Simulation summary

When ordered Si0.5Sn0.5 (space group P3m1, No. 156) is calculated with GGA-PBEsol, the density ρ is 4.556 g cm⁻³, the mean distance to the closest neighbouring atom is 2.534 Å, the unit cell dimension a is 4.199 Å, the unit-cell edge length c is 21.02 Å and the average nearest-neighbor distance at the 4-coordinate Sn site is 2.676 Å.
We ran r2SCAN meta-GGA on Pb1 S5 Sn4 (space group I4/mmm, No. 139) and found that its density ρ is 5.581 g cm⁻³, its mean distance to the closest neighbouring atom is 2.810 Å, its unit cell dimension a is 4.133 Å, its unit-cell edge length c is 29.34 Å and its average nearest-neighbor distance at the 6-coordinate S site is 2.927 Å. In the lab, Pb1 S5 Sn4 (montesite) shows a density of 5.66 g/cm³ (natural, massive; species status uncertain).
We ran GGA-PBE on Ga1 S8 V4 (space group F-43m, No. 216) (+2.4% uniaxial strain along [001]) and found that its density ρ is 3.782 g cm⁻³, its mean distance to the closest neighbouring atom is 2.307 Å, its shortest S nearest-neighbour distance is 2.305 Å, its maximum first-shell bond length around sulfur is 2.582 Å and its ⟨ε_⊥⟩ is -0.629 %.
When S3 Se1 Ti1 V1 (space group P3m1, No. 156) is calculated with PBE+D3(BJ), the density ρ is 4.193 g cm⁻³, the mean distance to the closest neighbouring atom is 2.408 Å, the unit cell dimension a is 3.261 Å, the unit-cell edge length c is 11.78 Å and the average nearest-neighbor distance at the 6-coordinate V site is 2.378 Å.
When Au2 In6 Pb1 (space group P-3m1, No. 164) is calculated with GGA-PBEsol, the density ρ is 9.228 g cm⁻³, the mean distance to the closest neighbouring atom is 2.881 Å, the unit cell dimension a is 4.667 Å, the unit-cell edge length c is 24.61 Å and the average nearest-neighbor distance at the 8-coordinate Pb site is 3.155 Å.
When SnSe (space group Pnma) is calculated with GGA-PBEsol, the density ρ is 6.389 g cm⁻³, the mean distance to the closest neighbouring atom is 2.766 Å, the unit cell dimension a is 8.168 Å, the b-axis lattice constant is 4.130 Å, the unit-cell edge length c is 6.092 Å and the average nearest-neighbor distance at the 8-coordinate Sn site is 3.153 Å. Experiment gives it a density of 6.18 g/cm³ (orthorhombic distorted rock salt, 300 K) and a = 11.501, b = 4.153, c = 4.445 Å (orthorhombic Pnma layered, 295 K, earlier experimental crystal structure, on the paper's own axes).
We ran PBE+D3(BJ) on WCTe (space group Cmc21) and found that its density ρ is 10.85 g cm⁻³, its mean distance to the closest neighbouring atom is 2.222 Å, its unit cell dimension a is 2.963 Å, its unit-cell edge length c is 4.825 Å and its average nearest-neighbor distance at the 4-coordinate W site is 2.175 Å.
We ran GGA-PBEsol on PtSi (space group P63/mmc) (at 12 GPa) and found that its density ρ is 12.48 g cm⁻³, its mean distance to the closest neighbouring atom is 2.467 Å and its closest interatomic contact involving platinum is 2.467 Å. When PtSi (orthorhombic, Pnma) at ambient pressure is measured, the density is 12.4 g/cm³ (298 K).
When Ga1 N2 Sb1 (space group P-4m2, No. 115) is calculated with DFT-LDA, the density ρ is 6.436 g cm⁻³, the mean distance to the closest neighbouring atom is 2.030 Å, the unit cell dimension a is 3.303 Å, the unit-cell edge length c is 5.191 Å and the average nearest-neighbor distance at the 4-coordinate Sb site is 2.272 Å.
We ran GGA-PBEsol on Al3 As8 Nb3 (space group P-6, No. 174) and found that its density ρ is 4.935 g cm⁻³, its mean distance to the closest neighbouring atom is 2.460 Å, its unit cell dimension a is 9.867 Å, its unit-cell edge length c is 3.827 Å and its average nearest-neighbor distance at the 5-coordinate Nb site is 2.572 Å.
We ran GGA-PBEsol on Mn3 N1 Rh1 (space group Pm-3m, No. 221) (+1.2% biaxial strain in the (001) plane) (remark: doubtful) and found that its density ρ is 9.030 g cm⁻³, its mean distance to the closest neighbouring atom is 2.012 Å, its shortest Mn nearest-neighbour distance is 1.842 Å, its maximum first-shell bond length around manganese is 1.875 Å and its (001) out-of-plane strain is -0.598 %.
When Fe2 O6 Sc1 Y1 (space group P-3m1, No. 164) is calculated with GGA-PBE, the density ρ is 4.712 g cm⁻³, the mean distance to the closest neighbouring atom is 1.991 Å, the unit cell dimension a is 3.487 Å, the unit-cell edge length c is 11.43 Å and the average nearest-neighbor distance at the 5-coordinate Fe site is 1.971 Å.
When Mo1 Pt1 S4 (space group Imma, No. 74) is calculated with GGA-PBEsol, the density ρ is 5.947 g cm⁻³, the mean distance to the closest neighbouring atom is 2.396 Å, the unit cell dimension a is 6.456 Å, the b-axis lattice constant is 7.197 Å, the unit-cell edge length c is 10.08 Å and the average nearest-neighbor distance at the 6-coordinate Pt site is 2.395 Å.
When B2 Ga2 W1 (space group Imm2, No. 44) is calculated with GGA-PBE, the density ρ is 8.908 g cm⁻³, the mean distance to the closest neighbouring atom is 2.048 Å, the unit cell dimension a is 3.239 Å, the b-axis lattice constant is 7.111 Å, the unit-cell edge length c is 5.583 Å and the average nearest-neighbor distance at the 10-coordinate W site is 2.533 Å.
We ran r2SCAN meta-GGA on Sn4SiGeAs8 (space group Pm) and found that its density ρ is 4.831 g cm⁻³, its mean distance to the closest neighbouring atom is 2.496 Å, its unit cell dimension a is 10.59 Å, its b-axis lattice constant is 4.043 Å, its unit-cell edge length c is 10.73 Å and its β (conventional cell) is 118.5 degrees.
We ran rev-vdW-DF2 on B1 In1 N2 (space group P-6m2, No. 187) and found that its density ρ is 4.964 g cm⁻³, its mean distance to the closest neighbouring atom is 1.867 Å, its unit cell dimension a is 3.080 Å, its unit-cell edge length c is 18.77 Å and its average nearest-neighbor distance at the 3-coordinate In site is 1.955 Å.
We ran r2SCAN meta-GGA on Br6 Ge1 K2 (space group Fm-3m, No. 225) and found that its density ρ is 3.718 g cm⁻³, its mean distance to the closest neighbouring atom is 2.754 Å, its unit cell dimension a is 10.40 Å and its closest interatomic contact involving potassium is 3.680 Å.
When LaLuTi2O6 (space group I-42m) is calculated with r2SCAN meta-GGA, the density ρ is 7.201 g cm⁻³, the mean distance to the closest neighbouring atom is 2.073 Å, the unit cell dimension a is 5.433 Å, the unit-cell edge length c is 7.900 Å and the average nearest-neighbor distance at the 6-coordinate Ti site is 1.991 Å.
We ran r2SCAN meta-GGA on La3 Mg1 (space group Pm-3m, No. 221) and found that its density ρ is 5.404 g cm⁻³, its mean distance to the closest neighbouring atom is 3.632 Å, its unit cell dimension a is 5.137 Å and its average nearest-neighbor distance at the 12-coordinate Mg site is 3.632 Å.
We ran GGA-PBEsol on Cu1 Ni1 (space group P-6m2, No. 187) and found that its density ρ is 9.401 g cm⁻³, its mean distance to the closest neighbouring atom is 2.468 Å, its unit cell dimension a is 2.468 Å, its unit-cell edge length c is 4.093 Å and its average nearest-neighbor distance at the 12-coordinate Cu site is 2.481 Å.
When Cd1 Li1 Mg1 Pd1 (space group F-43m, No. 216) is calculated with GGA-PBE, the density ρ is 6.032 g cm⁻³, the mean distance to the closest neighbouring atom is 2.817 Å, the unit cell dimension a is 6.506 Å and the average nearest-neighbor distance at the 8-coordinate Cd site is 2.817 Å.
When ordered Cs0.5Li0.5TaO3 (space group Amm2, No. 38) is calculated with GGA-PBE, the density ρ is 7.256 g cm⁻³, the mean distance to the closest neighbouring atom is 2.016 Å, the unit cell dimension a is 7.983 Å, the b-axis lattice constant is 5.783 Å, the unit-cell edge length c is 5.926 Å and the average nearest-neighbor distance at the 12-coordinate Cs site is 2.967 Å.
We ran GGA-PBEsol on HfVO4 (space group Cm) and found that its density ρ is 6.273 g cm⁻³, its mean distance to the closest neighbouring atom is 1.872 Å, its unit cell dimension a is 12.72 Å, its b-axis lattice constant is 3.854 Å, its unit-cell edge length c is 6.614 Å and its β (conventional cell) is 106.6 degrees.
We ran GGA-PBEsol on LaAlSc2O6 (space group R32) and found that its density ρ is 4.798 g cm⁻³, its mean distance to the closest neighbouring atom is 1.954 Å, its unit cell dimension a is 5.449 Å, its unit-cell edge length c is 14.21 Å and its average nearest-neighbor distance at the 3-coordinate Al site is 1.790 Å.
When Al4 O3 (space group P21/m, No. 11) is calculated with PBE+D3(BJ), the density ρ is 3.041 g cm⁻³, the mean distance to the closest neighbouring atom is 1.929 Å, the unit cell dimension a is 6.735 Å, the b-axis lattice constant is 2.832 Å, the unit-cell edge length c is 9.063 Å and the β (conventional cell) is 99.90 degrees.
When Re1 Se6 Sn1 Zr1 (space group P3m1, No. 156) is calculated with rev-vdW-DF2, the density ρ is 6.748 g cm⁻³, the mean distance to the closest neighbouring atom is 2.653 Å, the unit cell dimension a is 3.714 Å, the unit-cell edge length c is 17.92 Å and the average nearest-neighbor distance at the 6-coordinate Re site is 2.566 Å.
When ZnTe (space group P63/mmc) is calculated with GGA-PBEsol, the density ρ is 7.001 g cm⁻³, the mean distance to the closest neighbouring atom is 2.839 Å, the unit cell dimension a is 4.000 Å, the unit-cell edge length c is 6.606 Å and the average nearest-neighbor distance at the 8-coordinate Zn site is 2.955 Å. In the lab, ZnTe (cubic, F-43m) shows a density of 5.51 g/cm³ (298 K).
When Nb1 Se8 W3 (space group P-6m2, No. 187) is calculated with PBE+D3(BJ), the density ρ is 8.769 g cm⁻³, the mean distance to the closest neighbouring atom is 2.548 Å, the unit cell dimension a is 3.313 Å, the unit-cell edge length c is 25.42 Å and the average nearest-neighbor distance at the 6-coordinate W site is 2.540 Å.
When Fe1 Pd2 Pt1 (space group Fmmm, No. 69) (spins alternating (001) planes) is calculated with GGA-PBE, the density ρ is 13.08 g cm⁻³ and the mean distance to the closest neighbouring atom is 2.708 Å.
We ran r2SCAN meta-GGA on WTeO6 (space group P4mm) and found that its density ρ is 6.254 g cm⁻³, its mean distance to the closest neighbouring atom is 1.858 Å, its unit cell dimension a is 5.330 Å, its unit-cell edge length c is 3.807 Å and its average nearest-neighbor distance at the 3-coordinate Te site is 1.880 Å.
We ran GGA-PBEsol on Al4P2AsSb (space group R3m) and found that its density ρ is 3.303 g cm⁻³, its mean distance to the closest neighbouring atom is 2.420 Å, its unit cell dimension a is 4.019 Å, its unit-cell edge length c is 39.53 Å and its average nearest-neighbor distance at the 4-coordinate Al site is 2.467 Å.
When C2 Hf1 Ta1 (space group R-3m, No. 166) is calculated with GGA-PBEsol, the density ρ is 13.82 g cm⁻³, the mean distance to the closest neighbouring atom is 2.245 Å, the unit cell dimension a is 3.190 Å, the unit-cell edge length c is 15.69 Å and the average nearest-neighbor distance at the 6-coordinate Hf site is 2.286 Å. When Ta0.5Hf0.5C (alloy, rock salt, Fm-3m) is measured, the density is 13.6 g/cm³ (X-ray diffraction).